rVV10 predicts that Ge2SbSe3 (P2_1/m, #11) has a theoretical band gap of 0.00 eV. HSE06 gives Y3PtPd2Sn3 (P-62m) a theoretical band gap of 0.00 eV. AK13 gives Ag4Ga4Se3S5 (P1, #1) a theoretical band gap of 2.07 eV. HSE06 gives Sc3NiAl3Si2 (P-62m, #189) a theoretical band gap of 0.00 eV. HSEsol predicts that calcium monoaluminate (P2_1/m, #11) has a theoretical band gap of 6.77 eV. LDA predicts that YCoGe2 (Cmcm, #63) has a theoretical band gap of 0.00 eV. LDA gives Ti2Co3Ge (P63/mmc) a theoretical band gap of 0.00 eV. HSEsol+SOC predicts that a (100) surface slab of W5Mo4 (approx. thickness 9 Å, Co instead of the outermost W) has a theoretical band gap of 0.00 eV. HISS predicts that the (010) surface of Bi2AsS2 (C2/m, #12) (6.1 Å thick film) has a theoretical band gap of 1.16 eV. HSE06 gives the (100) surface of ZrNi2Al5 (I4/mmm) (10.0 Å film) a theoretical band gap of 0.00 eV. HSE06 predicts that Hf3Si2 (P4/mbm, #127) has a theoretical band gap of 0.00 eV. HSE06 gives Ag2PbBr4 (C2/m) a theoretical band gap of 3.51 eV. PBEsol predicts that Hf3Ti3Al2 (Pmm2) has a theoretical band gap of 0.00 eV. rVV10 gives a 2D form of Sn4GeS4Se6 (Cm, #8) (layer count 1) a theoretical band gap of 0.49 eV. PBEsol predicts that BaSr3Cu2 (C2/m, #12) has a theoretical band gap of 0.00 eV. HSE12 predicts that a (11-20) surface slab of BaMgAu2 (thickness: approx. 14 Å, indexing: ordered cell, substitution: Cu for outermost Au) has a theoretical band gap of 0.00 eV. HISS predicts that the (110) surface of HfNbMn2 (Fm-3m, #225) (8.7 Å thick film) has a theoretical band gap of 0.00 eV. HSE06 gives Hg4Mg8TeS7Se4 (P3m1, #156) a theoretical band gap of 1.57 eV. HSE06 predicts that La4Pt3Pb (Pmm2, #25) has a theoretical band gap of 0.00 eV. HSE03 gives the (110) surface of MgMo4Ir5 (P4/mmm, #123) (7.8 Å thick film) a theoretical band gap of 0.00 eV. HSE06 predicts that CoPt5 (P-62m, #189) has a theoretical band gap of 0.00 eV. HSE12s gives a (100) film of ScPd7Ge2 (about 8 Å thick (on the ordered crystal's own axes), with Pt for the outermost Pd) a theoretical band gap of 0.00 eV. LDA gives the (001) surface of Pb2SeTe (P4/nmm, #129) (12.6 Å thick film) a theoretical band gap of 0.70 eV. In experiments on bulk PbSe0.5Te0.5 (alloy, Fm-3m), the band gap is 0.3 eV (300 K, optical gap). r2SCAN predicts that the (010) surface of Pd3Sb2 (Ibam, #72) (10.9 Å thick film) has a theoretical band gap of 0.00 eV. HSE03 gives the (100) surface of LaAuGaAl2 (Imm2, #44) (6.5 Å thick film) a theoretical band gap of 0.00 eV. r²SCAN+SOC predicts that the (101) surface of Ti5ZnSb2 (I4/mcm, #140) (9.2 Å thick film) has a theoretical band gap of 0.00 eV. HSEsol gives Hf5Te4 (I4/m, #87) a theoretical band gap of 0.00 eV. vdW-DF-C09 predicts that the (001) surface of CoCu2Al8 (C2/m, #12) (14.9 Å thick film) has a theoretical band gap of 0.00 eV. optB88-vdW gives the (010) surface of Sc3NiZn2 (Cmmm, #65) (6.9 Å thick film) a theoretical band gap of 0.00 eV. HSE06 predicts that the (101) surface of Fe5Ir (P4/mmm, #123) (10.7 Å thick film) has a theoretical band gap of 0.00 eV. PBEsol gives the (110) surface of TaTcIrAl (F-43m, #216) (8.7 Å thick film) a theoretical band gap of 0.00 eV. HSE06 gives the (100) surface of CaAg2Zn2 (I4/mmm, #139) (8.2 Å thick film) a theoretical band gap of 0.00 eV.